## strontium lithium silver oxide SrLiAgO2 [P-4m2]
HSE06 results
average volume per atom: 15 Å^3/atom

## sodium germanide NaGe6 [Cmcm]
HSE03 results
average volume per atom: 22 Å^3/atom

## barium magnesium silicide BaMgSi [Pnma]
MACE-MPA-0 (machine-learned potential) results
average volume per atom: 28 Å^3/atom
measured: BaMgSi (P4/nmm): volume 27.88 Å³/atom (diffraction)

## Ga13CN [R3m]
PET-OMat-S (machine-learned potential) results
average volume per atom: 20 Å^3/atom

## CaMgBi intermetallic [I4/mmm]
PBEsol results
average volume per atom: 28 Å^3/atom

## W3IrPtAl3 intermetallic [P3]
r²SCAN results
average volume per atom: 15 Å^3/atom

## LaO2 [P-1]
SevenNet-l3i5 (machine-learned potential) results
average volume per atom: 16 Å^3/atom

## BaTiAs2O8 [P-3]
r²SCAN results
average volume per atom: 14 Å^3/atom

## Rh2ZnPdBi8 intermetallic [I4/mmm]
PBEsol results
average volume per atom: 25 Å^3/atom

## Ba5Sr2 intermetallic [R-3m]
r2SCAN+D4 results
average volume per atom: 61 Å^3/atom

## Al2SiS [I-42d]
r2SCAN+D4 results
average volume per atom: 21 Å^3/atom

## Zr2TaMoC4 [P2/m]
r²SCAN results
average volume per atom: 12 Å^3/atom

## Pt3Cu2Al3 intermetallic [P4mm]
PBEsol results
average volume per atom: 14 Å^3/atom

## Sr2ZnO3 [Immm]
AM05 results
average volume per atom: 15 Å^3/atom

## WPt3Cu2 [P4/mmm]
PBEsol results
average volume per atom: 14 Å^3/atom

## MoRh8 intermetallic [I4/mmm]
r²SCAN results
average volume per atom: 14 Å^3/atom